{"formula": "(10-11)-oriented ilmenite-type NaMnCl3 surface", "case": "21.6 Å film", "xc": "r²SCAN", "EA [eV]": 2.71}
{"formula": "La2Ir4CuGa3", "sg": "#115", "case": "neutral V_Ir defect (site 2 of 3), 30-atom cell, from the pure elements", "xc": "PET-MAD-S 1.6 (machine-learned potential)", "defect formation energy [eV]": 1.12}
{"formula": "paraelectric SbSI", "case": "Cd_Sb defect, 1 in 8", "experimental value": "undoped SbSI (paraelectric orthorhombic Pnma): band gap 1.89 eV (single crystal, 300 K, optical absorption spectroscopy)", "xc": "HSE06+D3(BJ)", "remark": "doubtful: the run may have ended in a false, metastable or unconverged electronic or spin state", "calculated largest gap near EF [eV]": 2.099, "calculated highest occupied to lowest unoccupied eigenvalue gap [eV]": 0.000}
{"formula": "Mn2FePtNi4", "sg": "Cmmm", "xc": "HSE06", "heat of formation [eV per atom]": -0.32}